{"compound": "In₂GaAl₂Sb₅", "space_group": "Imm2", "system": "applied [010]–[100] shear of +1.5%", "method": "PBE", "remark": "doubtful: the gap is so narrow that the bands may be crossed or inverted", "calculated smallest valence-to-conduction band gap at the same k-point [eV]": 0.068}
{"compound": "Sr₂BiTaO₆", "space_group": "R3̄", "method": "HSE06", "calculated smallest valence-to-conduction band gap at the same k-point [eV]": 3.450}
{"compound": "cadmium(II) chloride", "system": "2D form", "method": "HSE06", "calculated smallest valence-to-conduction band gap at the same k-point [eV]": 5.536}
{"compound": "w-boron nitride", "space_group": "P6₃mc", "system": "under an applied pressure of 4 GPa", "method": "B3LYP", "calculated smallest valence-to-conduction band gap at the same k-point [eV]": 10.45, "measured": "BN (hexagonal (layered), P63/mmc): smallest direct gap 6.42 eV (film, 300 K, photocurrent excitation spectroscopy)"}
{"compound": "SrTi₂SnO₆", "space_group": "R32", "method": "LDA", "calculated smallest valence-to-conduction band gap at the same k-point [eV]": 1.334}
{"compound": "tetragonal lead titanium oxide", "space_group": "P4mm", "system": "ε_biax = +1.2% in the (100) plane", "method": "GW (G0W0@PBE)", "calculated smallest valence-to-conduction band gap at the same k-point [eV]": 3.881}
{"compound": "SnGeSi₁₄", "space_group": "P4̄2m", "method": "HSE06@PBE", "calculated smallest valence-to-conduction band gap at the same k-point [eV]": 0.862}
{"compound": "InGaSe₂", "space_group": "R3m", "method": "PBE0@PBE", "remark": "doubtful: the step to a band edge, which was taken from another method's bands, may not hold here", "calculated smallest valence-to-conduction band gap at the same k-point [eV]": 1.223}